First-principles data

| Crystal | Symmetry | System | Method | Calculated smallest direct gap [eV] | measured |
|---|---|---|---|---|---|
| Tl2Hg3Se4 | C2/c | - | DFT-PBEsol | 0.93 | optical gap 1.57 eV (at an unstated temperature) |
| dimercury difluoride | I4/mmm | - | rVV10 | 2.16 | - |
| lawrencite (iron dichloride) | - | - | HSEsol | 3.35 | - |
| tetragonal perovskite barium metatitanate | - | - | SCAN | 2.73 | smallest direct gap 3.05 eV (tetragonal, single crystal, 298 K, from k^2 extrapolation, optical absorption edge) |
| c-boron monophosphide | - | - | HSE06+D3 | 4.40 | BP (F-43m): smallest direct gap 4.25 eV (film, photo- and electroreflectance) |
| ferroelectric sodium nitrite | - | - | BEEF-vdW | 2.73 | optical gap 3.14 eV (single crystal, 298 K, approximate, optical absorption edge) |
| KZn4(BO3)3 | P2/c, #13 | - | r2SCANh | 4.41 | - |
| CaTa4O11 | P6322 | on the r2SCAN structure | G0W0@r2SCAN | 5.57 | band gap 4.4 eV (powder) |
| defect chalcopyrite cadmium indium telluride | - | structure from r2SCAN with the rVV10 vdW correction | DD-RSH-CAM with spin-orbit coupling | 1.61 | smallest direct gap 1.25 eV |
| chalcopyrite AgAlSe2 | I-42d | on the r2SCAN structure | G0W0@PBE | 2.32 | band gap 2.55 eV (chalcopyrite) |
| Cs$_{2}$HgSn$_{3}$Se$_{8}$ | P2$_{1}$2$_{1}$2$_{1}$ | - | vdW-DF3-opt2 | 0.80 | band gap 1.96 eV (orthorhombic) |
| thallium bismuth disulfide | R-3m | structure from r2SCAN with the rVV10 vdW correction | PBE0 | 1.40 | band gap 0.4 eV |
| dimorphite (tetraarsenic trisulfide) | - | - | HSE06+D3 | 2.52 | - |
| Bi$_{3}$O$_{4}$Cl | C2/c | geometry optimized with r2SCAN | G0W0@HSE06 | 4.36 | - |
| c-trizirconium tetranitride | - | geometry optimized with r2SCAN | G0W0@r2SCAN, plus r2SCAN's shift by spin-orbit coupling | 1.45 | band gap 1.6 eV (cubic Th3P4 type, direct; spectroscopy combined with theory, soft X-ray spectroscopy) |
| Gd$_{4}$GaSbS$_{9}$ | Aea2 | - | rVV10 | 1.45 | band gap 2.41 eV (orthorhombic) |